Computed values

- ZrFe6Ge6 (P6/mmm), -2.4% biaxial strain in the (11-20) plane: DFT (r2SCAN) density of states within about 0.4 eV of the Fermi level 0.487 states/eV per atom, spin polarisation near the Fermi level -18.76 %, largest spin moment on one atom 2.434 μB, energy relative to the unstrained cell 16.96 meV/atom, mean in-plane stress, positive in tension -8.404 GPa [experimental value: unstrained ZrFe6Ge6 (P6/mmm): ordered moment = 1.96 μB (for Fe, 2 K, powder neutron diffraction)]
- trigonal IrPtCo2Cu2 (P3m1): DFT (PBEsol) density of states within about 0.4 eV of the Fermi level 1.016 states/eV per atom, spin polarisation near the Fermi level -45.07 %, largest spin moment on one atom 1.735 μB